Within PBEsol, Zr substituting for Sc in ScS (Immm) (under -0.75% of biaxial strain in the (110) plane, 6.25% Zr) is found to have a cell parameter a of 3.616 Å, a lattice parameter b of 3.668 Å, a unit-cell edge length c of 5.114 Å, a mean distance between the dopant and its 6 nearest neighbours of 2.596 Å and a relative variation of the volume per atom of 0.049 %. Within PBEsol, substitutional vanadium on the Te site in Na₂Cu₂TeO₆ (C2/m) (1 of 4 replaced) (remark: doubtful) is found to have a substitution energy of -2.98 eV. Within PBEsol, VCrAs₂ (Pmc2₁) is found to have a formation energy of -0.38 eV/atom. Within revPBE, CdTe(110) surface (11.7 Å thick film) is found to have an electron affinity (EA) of 3.80 eV. Experiment gives CdTe (zinc blende, F-43m) an electron affinity of 4.28 eV (300 K). Sn₃Si₂Ge (I4̄m2) was studied in GFN1-xTB (tight binding), where its atomic volume equals 27.7 A^3/atom. CdHgSeTe(112̄0) surface (P3m1) (11.4 Å thick film) was studied in HSEsol, where its electron affinity (EA) equals 4.28 eV. Within PBE+D3(BJ), a neutral S vacancy (V_{S}) in In₄Te₂SeS (P3m1) (periodic cell with 32 atoms) is found to have a mean radial shift ⟨Δr⟩ of the defect's first neighbours (negative if inward) of -0.260 Å and a displacement d_max of the most displaced host atom of 0.279 Å. Within MACE-MPA-0+D3(BJ) (machine-learned potential), zinc-blende AlP (F-43m) is found to have an atomic volume of 20.1 A^3/atom. Within MACE-MPA-0 (machine-learned potential), CuAlHf₂O₆ (R3) is found to have a c44 of 59.35 GPa, a maximum phonon frequency at Γ (simulation cell) of 668.4 cm^-1, a polycrystalline Poisson's ratio ν (Hill average) of 0.322, a longitudinal acoustic velocity (polycrystalline average) of 5.677 km/s, a polycrystalline shear wave velocity of 2.909 km/s and a Debye temperature from elastic constants of 432.5 K. Within r²SCAN, a 2D form of MoSTe (R3m) (2-layer slab) (remark: doubtful) is found to have an ionization potential (IP) of 3.40 eV. Within PW91, W₃Al (Immm) is found to have a density of states within about 0.4 eV of the Fermi energy of 0.617 states/eV per atom. Within HSE06@PBE, the (110) surface of zinc-blende GaN (F-43m) (14.6 Å film) is found to have a calculated direct gap E_g,dir of 2.825 eV. In the lab, bulk GaN (F-43m) shows a band gap of 3.28 eV. Sc₂AlN₃(101̄0) surface (P3̄m1) (8.1 Å thick film) was studied in PBE, where its calculated direct gap E_g,dir equals 0.856 eV. Within PBEsol, the (11-20) surface of NbVN2 (P3m1) (9.2 Å film) is found to have a vacuum work function of 3.88 eV. A 2D form of NbO₂ (P6₃/mmc) (1-layer) was studied in PBE+D3(BJ), where its vacuum work function equals 7.04 eV. A neutral N vacancy (next to 6 Hf) in HfNbN2 (P-3m1) (32-atom cell, from the pure elements) was studied in LDA, where its E_f equals 4.38 eV. Within PBE, a neutral Mn vacancy (V_{Mn}) in Li₂CdMn₃O₈ (R3̄m) (periodic cell with 28 atoms) (remark: doubtful) is found to have a total spin moment per cell of 11 μB. Within PBEsol, InGaSb₂ (P3m1) (remark: doubtful) is found to have a Hill-averaged shear modulus G_H of 22.01 GPa, a Hill-averaged Young's modulus of 57.14 GPa, a c11 of 75.69 GPa, a c12 of 36.69 GPa, a c13 of 25.68 GPa and a c33 of 97.68 GPa. LiBiHfTiO₆ (R3) was studied in LAK, where its electron effective mass m* equals 0.90 m0. Within WC, substitutional F on the O site (F_{O}) (next to 2 Si) in TiSi₂O₆ (C222) (16.7% F-doped) is found to have a calculated largest gap near E_F of 3.354 eV and a calculated HOMO-LUMO energy gap ΔE_HL of 0.000 eV. Within PBEsol, CoFe(010) surface (P2₁/m) (7.9 Å thick film) is found to have a total magnetic moment per atom of 2.23 μB/atom. Fe₂Co₃(001) surface (I4/mmm) (14.2 Å thick film) was studied in PBE, where its density of states within about 0.2 eV of the Fermi energy equals 0.667 states/eV per atom, its electron spin polarization in an energy window around E_F equals -54.62 % and its highest spin magnetic moment among all atomic sites equals 2.733 μB. CuAu-I-type Ga₂SbAs was studied in r²SCAN, where its bulk modulus B equals 65 GPa. tetragonal ZrO₂(100) surface (7.2 Å thick film) was studied in HSE06, where its calculated direct gap E_g,dir equals 5.135 eV. As measured, ZrO2 (tetragonal, P42/nmc) has a smallest direct gap of 5.87 eV (film, nanostructure, 5 nm layers in Al2O3 nanolaminate, Al2O3 absorption subtracted, optical transmission and reflection).